Computed values

At the DFT-PBE level, Ga5BP6 (Cm, no. 8) shows a hole conductivity effective mass (directional harmonic mean) of 0.254 m₀.
According to rVV10, ZrSSe (P3m1, no. 156) has a V/N of 24.5 Å3/atom.
At the rVV10 level, ScGe2InTe5 (P3m1, no. 156) shows a lowest zone-center optical phonon frequency (negative if imaginary) of -41.00 cm⁻¹.
At the DFT-PBE level, cesium aluminum hydride (CsAlH4) (Pnma, no. 62) (remark: doubtful) shows a b-axis length of 6.071 Å. In experiments on it, a = 9.885, b = 6.159, c = 7.918 Å (neutron powder diffraction, on the paper's own axes).
According to hybrid DFT (HSE06), a sheet of SnTiSSe3 (remark: doubtful: this k-mesh is coarse for a metal) has a work function φ of 6.15 eV.
According to PBE+D3(BJ), WPI (P-6m2) has a V/N of 19.5 Å3/atom.
At the CHGNet 0.3.0 (machine-learned potential) level, silver (Ag) (C2/m, no. 12) (ε_biax = -2.4% in the (001) plane) shows a V/N of 17.7 Å3/atom. Experimentally, unstrained Ag (Fm-3m) has a volume of 17.06 Å³/atom (diffraction).
According to PET-OMat-S (machine-learned potential), Pb2CdTe3 (C2, no. 5) has a V/N of 35.5 Å3/atom.
According to DFT (LDA), VCr2Te4 (C2/m, no. 12) (ε_biax = -3% in the (001) plane) has a density of states within about 0.2 eV of the Fermi energy of 0.611 states/eV per atom, a near-EF spin polarization of 35.64 % and a largest atomic spin magnetic moment of 2.795 Bohr magnetons.
At the DFT-PBE level, Cr2CuK3O8 (P-3m1, no. 164) shows a computed smallest valence-to-conduction band gap at the same k-point of 1.173 eV.
At the hybrid DFT (HSE06) level, Sn5Si7 (P3m1) (remark: doubtful: the k-points may have missed a band edge, or a crossing of bands) shows a computed band-gap energy of 0.32 eV.
According to HSE06@PBE, Zn5MgO6 (Cm, no. 8) (uniaxially strained by +2.4% along [100]) has a computed smallest valence-to-conduction band gap at the same k-point of 2.760 eV.